| Formula | Space group | System | Functional | Cell volume per atom [Å³/atom] | measured |
|---|---|---|---|---|---|
| PbCdS2 | #8 | - | rev-vdW-DF2 | 23.9 | - |
| Ta3Sn | #221 | - | PET-OMat-S (machine-learned potential) | 18.9 | Ta3Sn (Pm-3n): volume = 18.36 Å³/atom (diffraction) |
| LiMnPO4 | #82 | - | PW91 | 12.7 | LiMnPO4 (Pnma): volume = 10.81 Å³/atom (diffraction) |
| ordered InP0.5As0.5 | #160 | -3% (0001) biaxial strain | GFN1-xTB (tight binding) | 26.3 | - |
| ordered Ga0.5In0.25Al0.25P | #156 | P3m1 atomic arrangement with 30% mixed pairs | DFT-PBEsol | 21.4 | - |
| ZrO2 | #137 | - | DFT (LDA) | 10.8 | volume = 11.16 Å³/atom (diffraction) |
| SnGeSi | #25 | uniaxial [001] strain of +0.75% | DFT-PBEsol | 25.4 | - |
| NbMoAs4 | #8 | uniaxial [010] strain of +2.4% | DFT-PBE | 18.0 | - |
| Ba2PbSnO6 | #123 | - | MACE-MPA-0 (machine-learned potential) | 15.6 | - |
| ordered InGa0.5Al0.5S3 | #187 | - | DFT-PBE | 21.5 | - |
| In3BAs3Bi | #38 | - | DFT-PBEsol | 23.4 | - |
| Pb2SnNbO6 | P4/mmm | at 5 GPa | DFT (LDA) | 12.8 | - |